First-principles data

Within DFT-PBEsol, RuTe2 in Pa-3 (remark: without LO-TO splitting) is found to have a highest Γ-point phonon frequency of 235 cm⁻¹. Measurements on RuTe2 (Pa-3) find a highest zone-centre phonon of 247 cm⁻¹ (single crystal, 80 K, far-infrared reflectance peak).
Within DFT-PBEsol, TiNbN in P3m1 (remark: without LO-TO splitting) is found to have a highest Γ-point phonon frequency of 571 cm⁻¹.
TiWCo6 in P-6m2 was studied in PET-OMat-S (machine-learned potential) (remark: without LO-TO splitting), where its highest Γ-point phonon frequency equals 287 cm⁻¹.
Ga2AlN3 in P3m1, #156 was studied in DFT-PBEsol (remark: without LO-TO splitting), where its highest Γ-point phonon frequency equals 746 cm⁻¹.
Within DFT-PBEsol, rock-salt ZnO in Fm-3m (remark: without LO-TO splitting) is found to have a highest Γ-point phonon frequency of 236 cm⁻¹. Measurements on ZnO (P63mc) find a highest zone-centre phonon of 551.7 cm⁻¹ (single crystal, 10 K, inelastic neutron scattering).
ZrS in P-6m2 (on the lattice of TiS) was studied in DFT (LDA) (remark: without LO-TO splitting), where its highest Γ-point phonon frequency equals 470 cm⁻¹.
Within PET-OMat-S (machine-learned potential), ordered Ta0.5Nb0.5C in P-6m2, #187 (remark: without LO-TO splitting) is found to have a highest Γ-point phonon frequency of 651 cm⁻¹.
NiWMoAl in F-43m, #216 was studied in DFT-PBEsol (remark: without LO-TO splitting), where its highest Γ-point phonon frequency equals 306 cm⁻¹.
CsCl-type TiRu was studied in DFT-PBE (remark: without LO-TO splitting), where its highest Γ-point phonon frequency equals 217 cm⁻¹.
Cr3Si-type trimolybdenum silicide was studied in DFT-PBEsol (remark: without LO-TO splitting), where its highest Γ-point phonon frequency equals 339 cm⁻¹.
Within PET-MAD-S 1.6 (machine-learned potential), L12 scandium trialuminide (at p = 5 GPa) (remark: without LO-TO splitting) is found to have a highest Γ-point phonon frequency of 370 cm⁻¹.
ordered Sn0.125Si0.875 in P3m1, #156 was studied in PET-OMAD-S (machine-learned potential) (remark: without LO-TO splitting), where its highest Γ-point phonon frequency equals 478 cm⁻¹.
Within DFT-PBE, rock-salt barium monosulfide in Fm-3m, #225 (remark: without LO-TO splitting) is found to have a highest Γ-point phonon frequency of 135 cm⁻¹. In the lab, it shows a highest zone-centre phonon of 150 cm⁻¹ (infrared reflection TO mode).
Within DFT-PBEsol, WSiC2 in P3m1, #156 (remark: without LO-TO splitting) is found to have a highest Γ-point phonon frequency of 780 cm⁻¹.
Within DFT-PBEsol, Na3As-type trilithium phosphide ((0001) in-plane biaxial strain of -1%) (remark: without LO-TO splitting) is found to have a highest Γ-point phonon frequency of 501 cm⁻¹.
Within DFT-PBEsol, ordered InP0.5Sb0.5 in R-3m, #166 (remark: without LO-TO splitting) is found to have a highest Γ-point phonon frequency of 184 cm⁻¹.
Within DFT-PBEsol, TiSiC2 in R3m, #160 ((0001) in-plane biaxial strain of +2%) (remark: without LO-TO splitting) is found to have a highest Γ-point phonon frequency of 739 cm⁻¹.
CaMg2Sb2 in P-3m1, #164 was studied in DFT-PBEsol (remark: without LO-TO splitting), where its highest Γ-point phonon frequency equals 244 cm⁻¹.
YScGa2N4 in P4mm was studied in PET-OMat-S+D3(BJ) (machine-learned potential) (remark: without LO-TO splitting), where its highest Γ-point phonon frequency equals 745 cm⁻¹.
Ag2In3 in P-3m1, #164 was studied in MACE-MPA-0 (machine-learned potential) (remark: without LO-TO splitting), where its highest Γ-point phonon frequency equals 129 cm⁻¹.
YGa2 in P6/mmm, #191 was studied in PET-OMAD-S (machine-learned potential) (remark: without LO-TO splitting), where its highest Γ-point phonon frequency equals 275 cm⁻¹.
Within PET-OMAD-S (machine-learned potential), ScY2AlN4 in Cmmm, #65 (remark: without LO-TO splitting) is found to have a highest Γ-point phonon frequency of 676 cm⁻¹.
Within PET-OMAD-S (machine-learned potential), CsCl-type nickel monoaluminide (remark: without LO-TO splitting) is found to have a highest Γ-point phonon frequency of 297 cm⁻¹.
CaCN2 in R-3m was studied in optB88-vdW (remark: without LO-TO splitting), where its highest Γ-point phonon frequency equals 1994 cm⁻¹. Measurements on it find a highest zone-centre phonon of 2031 cm⁻¹ (powder, IR absorption).